DFT results

Measurements on Pb2AgBr5 (C2/c) at ambient pressure find a volume of 29.22 Å³/atom (diffraction). Pb2AgBr5 in C2/c, No. 15 (at 2 gigapascals) was studied in DFT-r2SCAN, where its volume equals 28.2 Å3/atom.

When unstrained ZrO2 (P42/nmc) is measured, the volume is 11.16 Å³/atom (diffraction). Within rigid-ion Morse (force field), tetragonal zirconium dioxide (biaxially strained by +2% in the (100) plane) (remark: doubtful) is found to have a volume of 11.3 Å3/atom.

Within AM05, NiP in Cmcm (remark: doubtful: the average over energy may be far from the value at the Fermi level itself, and can even change the other way) is found to have a near-Fermi-level density of states (DOS, window half-width ≈ 0.2 eV) of 0.431 states/eV per atom.

Zn4Au2Pt3Rh3 in I4/mmm, No. 139 was studied in r2SCAN+SOC, where its near-Fermi-level density of states (DOS, window half-width ≈ 0.4 eV) equals 0.653 states/eV per atom.

Bi2CeLi3 in P-3m1, No. 164 ((10-10) plane strained biaxially by +1.5%, remaining dimensions unchanged) was studied in DFT-r2SCAN, where its lowest optical phonon frequency at Γ (imaginary shown as negative) equals 60.91 cm-1.

Sn6STe5 in P-3m1, No. 164 (at 4 gigapascals) was studied in SG4, where its lowest optical phonon frequency at Γ (imaginary shown as negative) equals 41.18 cm-1.

Within PET-MAD-S 1.6 (machine-learned potential), AlGa4As3Sb2 in R3m, No. 160 is found to have a Voigt–Reuss–Hill shear modulus of 36.14 GPa, an E_VRH of 89.98 GPa, a stiffness matrix element C11 of 111.7 GPa, a stiffness matrix element C12 of 34.72 GPa, a stiffness matrix element C13 of 28.29 GPa and a stiffness matrix element C33 of 122.9 GPa.

Within SG4, AlPdMg5 in P4/mmm, No. 123 (remark: without LO-TO splitting) is found to have a highest Γ-point phonon frequency of 284 cm-1.